Q: What does DFT-r2SCAN give for MoPdGe (No. 189)?
A: The calculated density is 10.07 g/cm^3, the nearest-neighbor distance averaged over all atoms is 2.490 Å, the a is 6.323 Å, the lattice parameter c is 3.930 Å and the average Mo-site bond length (11 nearest neighbors) is 2.853 Å.

Q: What does DFT-r2SCAN give for TiNb (Fd-3m)?
A: The mean atomic volume is 18 A^3/atom.

Task: estimate the DFT-HSE06 result for VNbMoP3 (No. 146) (+1.6% (0001) biaxial strain, out-of-plane dimension fixed) (remark: without LO-TO splitting).
Answer: highest Γ-point phonon frequency 412 cm^-1

Q: What does DFT (LDA) give for L12 Ni3Pd?
A: The mean atomic volume is 11 A^3/atom.

Task: estimate the DFT-r2SCAN result for Zr3VN4 (No. 25).
Answer: mean atomic volume 11 A^3/atom

Q: What does DFT-PBEsol give for In3AlAs4 (No. 160) (+0.8% axial strain in the [11-20] direction)?
A: The ΔE vs. the undeformed cell is 0.396 meV per atom and the uniaxial stress σ (positive in tension) is 0.598 GPa.

Task: estimate the DFT-r2SCAN result for NaCuS (No. 129).
Answer: theoretical band gap Eg 0.9 eV

Task: estimate the DFT-HSE06 result for CaYPt2 (No. 123) (-1.5% axial strain in the [001] direction).
Answer: DOS within ~0.2 eV of EF 0.397 states/eV per atom, average Fermi velocity 6.919 10⁵ m/s, ΔE vs. the undeformed cell 1.002 meV per atom and uniaxial stress σ (positive in tension) -0.785 GPa

Task: estimate the AM05 result for WC-type MoN (P-6m2).
Answer: mean atomic volume 10 A^3/atom
In experiments on MoN (P63mc), the volume is 10.01 Å³/atom (diffraction).

Task: estimate the HSE03 result for LaNiON (No. 47).
Answer: mean atomic volume 13 A^3/atom

Q: What does DFT-HSE06 give for Co2IrSi3 (No. 123)?
A: The softest optical mode frequency at q = 0 (negative if unstable) is 84.78 cm^-1.

Task: estimate the DFT-PBEsol result for BaAs3 (C2/m) (-0.8% biaxial strain in the (001) plane) (remark: without LO-TO splitting).
Answer: highest Γ-point phonon frequency 244 cm^-1

Q: What does PET-OMAD-S (machine-learned potential) give for CsRb4I5 (No. 71)?
A: The heat of formation is -1.6 eV per atom.

Q: What does DFT-PBEsol give for MoCuAl4 (No. 139)?
A: The mean atomic volume is 17 A^3/atom.

Q: What does PET-OMAD-S (machine-learned potential) give for Mg2Ge2PSb3 (No. 5)?
A: The Debye temperature ΘD from the average sound velocity is 221.7 K.

Task: estimate the DFT-r2SCAN result for CoNiPd (No. 44).
Answer: mean atomic volume 12 A^3/atom